Q: What does PET-OMAD-S (machine-learned potential) give for Ir₂InSn in P4/mmm, #123?
A: The volume is 17 Å³/atom.

Q: What does HISS give for BaSrCaS3 in C2/m?
A: The volume is 28 Å³/atom.

Task: estimate the DFT-PBEsol result for Au₂ZrCl₆ in P3̄m1, #164.
Answer: volume 36 Å³/atom

Task: estimate the MACE-MPA-0 (machine-learned potential) result for Sr₂Ca₂SbBiO in I4mm, #107 (-1% uniaxial deformation along [001]).
Answer: volume 29 Å³/atom

Task: estimate the DFT (LDA) result for MgCdIn₄O₈ in F4̄3m, #216.
Answer: volume 13 Å³/atom

Q: What does SG4 give for PdPtCl₆ in R3̄, #148?
A: The volume is 21 Å³/atom.

Q: What does PET-OMat-S+D3(BJ) (machine-learned potential) give for beta-BeO (ε_biax = +2.4% in the (100) plane)?
A: The volume is 7 Å³/atom.
Measurements on unstrained BeO (P42/mnm) find a volume of 6.97 Å³/atom (diffraction).

Q: What does optPBE-vdW give for KVOBr₃Cl in P1, #1 (ε_biax = +0.75% in the (001) plane)?
A: The volume is 27 Å³/atom.

Q: What does r2SCAN+D4 give for ordered Mg₀.₂Cd₀.₈O in I4̄, #82?
A: The volume is 15 Å³/atom.

Task: estimate the PET-MAD-S 1.6 (machine-learned potential) result for LiO in P4₂/mnm, #136 (ε_biax = -1% in the (001) plane).
Answer: volume 10 Å³/atom
As measured, unstrained LiO (P63/mmc) has a volume of 8.47 Å³/atom (diffraction).

Q: What does CHGNet 0.3.0+D3(BJ) (machine-learned potential) give for AlSiCN in P3m1, #156 (ε_biax = +2.4% in the (0001) plane)?
A: The volume is 11 Å³/atom.

Q: What does OFR2 give for YRhC₂ in Amm2, #38 (-2% uniaxial deformation along [010])?
A: The volume is 13 Å³/atom.

Q: What does DFT-PBEsol give for Pd₈Te in I4/mmm, #139 (-1% uniaxial deformation along [001])?
A: The volume is 15 Å³/atom.

Q: What does DFT (LDA) give for Rb₂Ga₂SiGe in P6̄m2, #187 (ε_biax = +3% in the (0001) plane)?
A: The volume is 29 Å³/atom.

Q: What does PET-OMAD-S (machine-learned potential) give for MgH2 in Pnma?
A: The volume is 8 Å³/atom.
When MgH2 (P42/mnm) is measured, the volume is 10.27 Å³/atom (diffraction).

Q: What does r2SCAN+D3(BJ)-ATM give for Sr₂GeO₄ in I4/mmm, #139?
A: The volume is 13 Å³/atom.